First-principles data

Formula & Space group & System & Method & Remark & Result & experiment \\
\hline
ScTiW & Imma & - & r2SCAN & - & formation energy 0.17 eV/atom & - \\
Na$_{4}$H$_{2}$O$_{2}$BrCl & Pm & - & LDA & - & volume 14.6 Å³/atom & - \\
WO3 & Pm-3m & +2.4% biaxial strain in the (111) plane & r2SCAN & - & lowest optical phonon at the zone centre (negative if imaginary) -349.6 cm⁻¹ & - \\
HfNi4Al3 & P4/mmm & - & HSE06 & - & computed band gap 0.00 eV & - \\
Tl$_{2}$GeCl$_{5}$Br & I4mm & - & PBEsol & - & formation energy -0.95 eV/atom & - \\
RuPb$_{2}$ & I4/mcm & at p = 3 GPa & HSE06 & - & density of states within about 0.2 eV of the Fermi level 0.505 states/eV per atom & - \\
Cr2Co & Fd-3m & -1.5% biaxial strain in the (111) plane & HSE06 & doubtful: the average over energy may be far from the value at the Fermi level itself, and can even change the other way & density of states within about 0.2 eV of the Fermi level 0.472 states/eV per atom & - \\
CuNbO$_{3}$ & C2/m & under biaxial strain of -1% in the (001) plane & r2SCAN+rVV10+SOC & - & volume 13.1 Å³/atom & unstrained CuNbO3 (C2/m): volume = 13.54 Å³/atom (diffraction) \\
Ti$_{5}$HfSb$_{2}$ & P$\bar{4}$m2 & - & LDA & - & volume 17.2 Å³/atom & - \\
CaAlAsO & P6$_{3}$mc & - & r2SCAN & - & volume 18.6 Å³/atom & - \\
Ti2S & P63/mmc & - & PET-OMAD-S (machine-learned potential) & without LO-TO splitting & highest zone-center phonon frequency 369 cm-1 & - \\
Cu$_{4}$SnSb$_{10}$ & R3m & - & r2SCAN & without LO-TO splitting & highest zone-center phonon frequency 216 cm-1 & - \\
Ge-III & - & under biaxial strain of +1.5% in the (001) plane & r2SCAN & - & energy relative to the unstrained cell 4.901 meV/atom; mean in-plane stress, positive in tension 2.428 GPa & - \\
Ge2As2Te5 & P-3m1 & - & HSE06 & - & computed smallest direct gap 0.610 eV & - \\
Zr$_{2}$TaSi$_{6}$ & C222 & - & PET-OMat-S (machine-learned potential) & without LO-TO splitting & highest zone-center phonon frequency 367 cm-1 & - \\
Ba2ZnIn & Fm-3m & - & r2SCAN+D4 & - & density of states within about 0.2 eV of the Fermi level 0.779 states/eV per atom; mean Fermi velocity 4.694 10⁵ m/s & - \\